With r2SCAN+rVV10, we obtain for Zr2NbSe3Te3 [P3m1] a density of states within about 0.2 eV of the Fermi level of 0.447 states/eV per atom. With PBE0, we obtain for ZrSnPt2Se8 [C2/m] a calculated band gap of 1.76 eV. Calculations on SnPb4S2Te3 [I4mm] (+1.6% biaxial strain in the (001) plane) with PET-OMAD-S (machine-learned potential) yield an energy relative to the unstrained cell of 5.658 meV/atom and a mean in-plane stress, positive in tension of 1.799 GPa. With PET-MAD-S 1.6 (machine-learned potential), we obtain for SrAg2Al2 [P4/nmm] (remark: without LO-TO splitting) a highest zone-center phonon of 251 cm⁻¹. With AK13, we obtain for InScAl2N4 [P3m1] a hole mass (harmonic mean over directions) of 0.737 m_e. Calculations on NbCo3Ge2 [P63/mmc] with AM05 yield a density of states within about 0.4 eV of the Fermi level of 0.730 states/eV per atom, a spin polarisation near the Fermi level of 2.43 % and a largest spin moment on one atom of 0.062 μB. Calculations on Pb3Hg2S5 [C2/m] with SevenNet-l3i5 (machine-learned potential) yield a volume of 25.5 Å³ per atom. Calculations on Nb5Pb [Cmmm] with PBEsol yield a density of states within about 0.2 eV of the Fermi level of 0.850 states/eV per atom. With PET-OMat-S (machine-learned potential), we obtain for Sc2MnZrO6 [R3] a bulk modulus of 157 GPa. Calculations on La2ScInO6 [P21/c] with r2SCAN yield an electron effective mass of 0.62 electron masses. With r2SCAN, we obtain for BePb3S4 [I-42m] (on the lattice of BeHg3S4) a mean distance to the nearest neighbour of 2.219 Å and a mean distance from the Pb site to its 4 nearest neighbours of 2.645 Å. Calculations on γ′-Ni3Al [Pm-3m] (+0.8% uniaxial strain along [111]) with PBEsol yield a density of states within about 0.2 eV of the Fermi level of 0.899 states/eV per atom, a mean Fermi velocity of 2.369 10⁵ m/s, a spin polarisation near the Fermi level of -38.22 %, a largest spin moment on one atom of 0.255 μB, an energy relative to the unstrained cell of 0.759 meV/atom and a uniaxial stress, positive in tension of 2.774 GPa. In experiments on unstrained Ni3Al (cubic Cu3Au type (L1_2), Pm-3m), the ordered moment is 0.075 μB (for Ni, magnetisation). With PET-OMAD-S (machine-learned potential), we obtain for ordered Ti0.5Zr0.5N [C2/m] (-0.8% uniaxial strain along [010]) a volume of 10.5 Å³ per atom. With PBEsol, we obtain for Ag2Ta2Se5S [Cm] (+2% uniaxial strain along [010]) a density of states within about 0.2 eV of the Fermi level of 0.059 states/eV per atom, an energy relative to the unstrained cell of 2.566 meV/atom and a uniaxial stress, positive in tension of 2.292 GPa. Calculations on Co4NiVS8 [R3m] with MACE-MPA-0 (machine-learned potential) yield a formation energy of -0.51 eV per atom. With r2SCAN+D3(BJ), we obtain for SnF4 [C2/c] (at 1 GPa) (remark: doubtful) a hole mass (harmonic mean over directions) of 2.534 m_e. Calculations on LaYMgAl [P4mm] with BLYP yield a density of states within about 0.2 eV of the Fermi level of 0.871 states/eV per atom and a mean Fermi velocity of 2.132 10⁵ m/s. With PBEsol, we obtain for PdTe (palladium monotelluride) [Fm-3m] a density of states within about 0.2 eV of the Fermi level of 0.609 states/eV per atom and a mean Fermi velocity of 9.518 10⁵ m/s. Calculations on Al2Cu [I4/mmm] with PET-OMAD-S (machine-learned potential) yield a shear modulus (Hill average) of 18.50 GPa, a Young's modulus (Hill average) of 52.16 GPa, an energy relative to the I4/mcm structure of 64.05 meV/atom, a Poisson's ratio (Hill average) of 0.409, a longitudinal speed of sound in a polycrystal of 5.120 km/s and a transverse speed of sound in a polycrystal of 2.005 km/s. In the lab, Al2Cu (I4/mcm) shows a shear modulus of 41.4 GPa (4.2 K, ultrasonic pulse-echo) and a Poisson's ratio of 0.34 (4.2 K, ultrasonic pulse-echo). In the lab, Al2Cu (theta phase, I4/mcm) shows a Young's modulus of 109.9 GPa (4.2 K, pulse-echo-overlap ultrasound). With PBEsol+D3, we obtain for Na3Cl2Br [P-3m1] a hole mass (harmonic mean over directions) of 1.141 m_e. Calculations on Cu7Sn3 [C2/m] (+3% uniaxial strain along [001]) with r2SCAN yield a volume of 14.9 Å³ per atom. Calculations on Mn7Ru [I4/mmm] (on the lattice of V7Ru) with r2SCAN yield a mean distance to the nearest neighbour of 2.572 Å and a mean distance from the Mn site to its first shell of neighbours of 2.651 Å. With LDA, we obtain for NpS (neptunium monosulfide) [Fm-3m] (+2.4% biaxial strain in the (001) plane) (remark: without LO-TO splitting) a highest zone-center phonon of 321 cm⁻¹. With PBEsol, we obtain for TaZnCd2In3 [C2/m] a volume of 21.2 Å³ per atom. With r2SCAN, we obtain for CdGaSbS [R3m] a hole mass (harmonic mean over directions) of 0.125 m_e. With PBEsol, we obtain for Sn2LaPt [Cmcm] a bulk modulus of 89 GPa. With HSE06+D3, we obtain for HfPt2S2Se4 [P3m1] (-2.4% biaxial strain in the (0001) plane, other dimensions held) a calculated smallest direct gap of 1.616 eV, an energy relative to the unstrained cell of 16.69 meV/atom and a mean in-plane stress, positive in tension of -5.208 GPa. Calculations on zircon-type LuVO4 [I41/amd] (-0.5% uniaxial strain along [110]) with SevenNet-0 (machine-learned potential) yield an energy relative to the unstrained cell of 0.081 meV/atom and a uniaxial stress, positive in tension of -0.386 GPa. With PBEsol, we obtain for MgAgZn2Se4 [P1] a density of states within about 0.4 eV of the Fermi level of 0.409 states/eV per atom and an energy relative to the I-42m order of -7.398 meV/atom. With HSE06, we obtain for cubic Laves phase ScCo2 (remark: doubtful: the cell isn't fully relaxed) a density of states within about 0.2 eV of the Fermi level of 0.517 states/eV per atom, a spin polarisation near the Fermi level of -8.53 %, an elastic constant C11 of -302.3 GPa, an elastic constant C12 of 342.5 GPa, an elastic constant C44 of -446.4 GPa and a largest spin moment on one atom of 1.848 μB. With PET-MAD-S 1.6+D3(BJ) (machine-learned potential), we obtain for Rb2Li2ZrS4 [C222] a shear modulus (Hill average) of 12.37 GPa, a Young's modulus (Hill average) of 30.76 GPa, a Poisson's ratio (Hill average) of 0.243, a longitudinal speed of sound in a polycrystal of 3.586 km/s, a transverse speed of sound in a polycrystal of 2.089 km/s and an elastic Debye temperature of 232.0 K. With PBEsol, we obtain for Pt2Au3 [R-3m] a volume of 16.1 Å³ per atom.